DFT results

[r2SCAN] Al2Zr in P6/mmm, uniaxial [1-100] strain of -1.5%: atomic volume = 18 Å³/atom
[PBEsol] Co2NiPd in P4mm: atomic volume = 12 Å³/atom
[r²SCAN+D3(BJ)-ATM] F4Pd in Fdd2, ε_biax = +2.4% in the (001) plane: atomic volume = 13 Å³/atom [experiment: unstrained F4Pd (Fdd2): volume 12.57 Å³/atom (diffraction)]
[HSE06] GaNiTa in I4mm: atomic volume = 14 Å³/atom
[r2SCAN] Au3Hf2Mg in P4/mmm: atomic volume = 19 Å³/atom
[PET-OMAD-S (machine-learned potential)] GaZn2Zr in I4/mmm: atomic volume = 17 Å³/atom
[HSE06+D3(BJ)] ZrSn2S5Se in P3m1: atomic volume = 22 Å³/atom
[MACE-MPA-0 (machine-learned potential)] HgPd10Zn in C2/m: atomic volume = 16 Å³/atom
[r²SCAN+D3(BJ)] beta-InSe in P6_3/mmc, uniaxial [11-20] strain of +1%: atomic volume = 30 Å³/atom
[vdW-DF3-opt1] AsCo2O8P in P-1: atomic volume = 10 Å³/atom
[HSE06] BaZnAsH in P4/nmm: atomic volume = 21 Å³/atom
[HSE06] CdGeN2 in I-42d: atomic volume = 13 Å³/atom
[PBEsol] Lu3S8Y in P1: atomic volume = 21 Å³/atom
[r2SCAN] BrCl3PdTl2 in Amm2: atomic volume = 32 Å³/atom
[MACE-MPA-0 (machine-learned potential)] BaSe3Si in C2/m: atomic volume = 31 Å³/atom
[PET-OMat-S (machine-learned potential)] Ta2W2Ti in P-1: atomic volume = 17 Å³/atom
[PBEsol] Ta2W2Al in I4/mmm: atomic volume = 16 Å³/atom
[r2SCAN] BaMoSe4 in I41/a: atomic volume = 32 Å³/atom
[LDA] N2O2S3 in C2/c, at 8 GPa: atomic volume = 12 Å³/atom
[PBEsol] AsB4PSb2 in Amm2, ε_biax = -1.5% in the (010) plane: atomic volume = 15 Å³/atom
[PET-MAD-S 1.6+D3(BJ) (machine-learned potential)] La2N4W in Fddd: atomic volume = 17 Å³/atom
[PET-MAD-S 1.6+D3(BJ) (machine-learned potential)] Mg5ZnO6 in P-3m1, at 5 GPa: atomic volume = 9 Å³/atom
[rSCAN] SZr in P4/nmm: atomic volume = 18 Å³/atom [experiment: volume 19.88 Å³/atom (diffraction)]
[LDA] Ga3AlP3Sb in Cm: atomic volume = 22 Å³/atom
[PBEsol] Ni in Pm-3n: atomic volume = 11 Å³/atom [experiment: Ni (Fm-3m): volume 10.94 Å³/atom (diffraction)]
[AM05] SnSi3 in Cmcm, -2.25% biaxial strain in the (100) plane: atomic volume = 23 Å³/atom
[PET-MAD-S 1.6 (machine-learned potential)] Ba2O5Tl2 in Ima2, ε_biax = -1.2% in the (001) plane: atomic volume = 18 Å³/atom [experiment: unstrained Ba2O5Tl2 (Pnma): volume 18.17 Å³/atom (diffraction)]
[HSEsol] KIF2 in P63/mmc, +3% biaxial strain in the (10-10) plane: atomic volume = 26 Å³/atom
[LDA] rock-salt NTi: atomic volume = 9 Å³/atom [experiment: volume 9.49 Å³/atom (diffraction)]
[PBEsol] InNb2O8Sc in P2: atomic volume = 12 Å³/atom
[mBEEF] NaCuC2 in P4/mmm, -0.5% uniaxial strain along [100]: atomic volume = 17 Å³/atom
[PBEsol] chalcopyrite BeN2Si: atomic volume = 8 Å³/atom [experiment: BeN2Si (Pna21): volume 8.36 Å³/atom (diffraction)]